Simulation summary

Q: What does r2SCAN give for U3Pt4 (R-3)?
A: The formation energy is -0.88 eV atom⁻¹.

Task: estimate the r2SCAN result for V2SiO4 (Fd-3m, No. 227).
Answer: maximum local moment m_max 2.05 μB, magnetisation μ_0M 0.00 T and E(lowest non-FM order) − E(FM) -445 meV per magnetic atom

Q: What does r2SCAN give for W2Ta2Hf3B6C4 (P-6m2, No. 187)?
A: The V/N is 10.3 A^3/atom.

Q: What does the study of adsorption in HSE06+D4 (starting from r2SCAN+D4's structures) give for the (100) surface of SiSe2 (Fdd2) (slab: large)?
A: The CO adsorption energy (HSE06+D4) is -0.06 eV.

Q: What does HSE06 give for SnIr2Hf2Te (P-4m2, No. 115)?
A: The theoretical band-gap energy is 1.07 eV.

Task: estimate the r2SCAN result for Cu2Ti3O7 (P21/c).
Answer: elastic shear modulus 44 GPa and E-modulus 118 GPa

Q: What does the study of a defect (r2SCAN, against HSE06's band edges, with one trapped carrier's self-interaction removed) give for beryllium incorporated on the aluminum sublattice (BeAl) in Al5GaIn5ScTeS17 (P1, No. 1)?
A: The energy of formation of the defect with the Fermi energy at the gap centre, in the growth limit that favours it is 0.54 eV.

In experiments on Sr2YTaO6 (P21/c), the band gap is 4.7 eV (powder, diffuse reflectance).
Task: estimate the HSE06 result for double perovskite strontium yttrium tantalate.
Answer: theoretical band-gap energy 5.50 eV

In experiments on Fe2Ba2OSe2F2 (I4/mmm), the volume is 19.08 Å³/atom (293 K, diffraction).
Task: estimate the r2SCAN result for Fe2Ba2OSe2F2 (I4/mmm, No. 139).
Answer: V/N 19.1 A^3/atom

Task: estimate the r2SCAN, against HSE06's band edges result for Li on Mg's site in MgGeP2 (I-42d).
Answer: acceptor charge transition level referenced to the VBM 0.24 eV, deepest defect level measured from the nearest band edge 0.24 eV, acceptor PL peak energy 1.67 eV and classical carrier capture barrier ΔE_b 3.35 eV

Q: What does PBEsol give for SnTiRh2(213) (I4/mmm, No. 139)?
A: The surface energy is 1.85 J m⁻².

Q: What does LDA give for Y5Si4 (Pnma, No. 62)?
A: The V/N is 22.0 A^3/atom.

Task: estimate the r2SCAN result for Ti4Ga2N3(0001) (R-3m, No. 166).
Answer: surface energy 1.39 J m⁻²

Q: What does r2SCAN give for ordered Ga0.5Al0.5AsO4 (P-1, No. 2)?
A: The temperature derivative of the energy gap near 300 K at constant lattice parameters, from r2SCAN lattice dynamics is -0.532 meV/K.

Q: What does r2SCAN give for Al6Os2Ni3(123) (Immm, No. 71) (ISPIN = 1)?
A: The WF is 4.83 eV.

Task: estimate the a hydrogen-like model (on r2SCAN's band mass) result for chlorine incorporated on the sulfur sublattice (ClS) in PbNa2S2 (P-3, No. 147) (remark: a hydrogen-like estimate).
Answer: dopant donor ionisation energy from the conduction-band edge 0.01 eV and deepest defect level measured from the nearest band edge 0.01 eV

Task: estimate the r2SCAN+rVV10 result for HfCu2I6 (P2_1/c, No. 14).
Answer: magnetization M 0.00 Bohr magnetons per atom

Task: estimate the r2SCAN result for Ti3CuAu2 (P4/nmm) (remark: with spin-orbit coupling).
Answer: energy above the lowest-energy combination of other phases 45 meV per atom

Q: What does r2SCAN give for Mo3TiC3 (Pmma, No. 51)?
A: The incompressibility is 299 GPa.

Task: estimate the r2SCAN+rVV10, with faces that a learned potential relaxed and DFT didn't result for Sn6Au6Li11K (P-3m1, No. 164).
Answer: formation energy of a 5 nm nanoparticle from MLIP-relaxed slabs (no DFT relaxation) -0.360 eV atom⁻¹

Q: What does r2SCAN give for RuY2Si (Amm2, No. 38)?
A: The incompressibility is 88 GPa.

Task: estimate the r2SCAN+rVV10 result for CsAsS2 (C2/m, No. 12).
Answer: elastic shear modulus 7 GPa and E-modulus 17 GPa

Task: estimate the r2SCAN result for MoRe3Te2Se4S2 (P1).
Answer: magnetization M 0.00 Bohr magnetons per atom

Task: estimate the r2SCAN result for IrMnHf2 (Fm-3m, No. 225).
Answer: magnetization M 0.00 Bohr magnetons per atom

Q: What does r2SCAN give for Ir2RuCsAs3 (C2/m, No. 12)?
A: The calculated density is 7.60 g/cm³, the energy above the lowest-energy combination of other phases is 30 meV per atom, the cohesive energy (E_coh) is 4.77 eV atom⁻¹ and the D(E_F) is 0.21 per eV per atom.

Q: What does r2SCAN+rVV10 give for MgLi2SiTe4 (I-4, No. 82)?
A: The elastic shear modulus is 11 GPa and the E-modulus is 30 GPa.

Task: estimate the r2SCAN result for InAgGeS4 (Pnma, No. 62).
Answer: formation energy -0.44 eV atom⁻¹

Task: estimate the r2SCAN result for WTaC2 (R-3m, No. 166).
Answer: formation energy -0.20 eV atom⁻¹

Q: What does LDA give for Ir2Pt2Zn (R-3m)?
A: The calculated density is 19.96 g/cm³, the energy above the lowest-energy combination of other phases is 70 meV per atom and the D(E_F) is 0.75 per eV per atom.

Task: estimate the r2SCAN result for CdCaTe2O8 (P2/c, No. 13).
Answer: V/N 13.5 A^3/atom

Q: What does r2SCAN give for ReSm2BC(101) (Pnma, No. 62)?
A: The WF is 3.10 eV.

Task: estimate the the study of a defect in HSE06 (with r2SCAN+rVV10's lattice and size correction) result for indium incorporated on the zinc sublattice (InZn) in ordered Cd0.2Zn0.8Te0.8S0.2 (Imm2, No. 44).
Answer: HSE06 defect acceptor level above the VBM 1.95 eV, ionisation energy of the defect's deepest level with respect to the nearer band edge (HSE06) 0.09 eV and HSE06 depth of the In donor level below the CBM 0.09 eV